DFT results

Compound, Space group, Theory, Result, measured
BaCu2Sb2, "P4/nmm, no. 129", HSE06, calculated bandgap energy 0.00 eV, -
LaAuAl, "Imm2, no. 44", PBEsol, density 8.83 g/cc; DOS at E_F 0.63 per eV per atom, -
NaY2InTe4, C2/m, HSEsol, calculated bandgap energy 1.24 eV, -
CsH, "P6_3/mmc, no. 194", r2SCAN+rVV10, heat of formation -0.27 eV atom⁻¹, "CsH (Fm-3m): formation enthalpy = -54.19 kJ/mol, or -0.2808 eV/atom (powder, 298.15 K, National Bureau of Standards evaluation of thermochemical measurements)"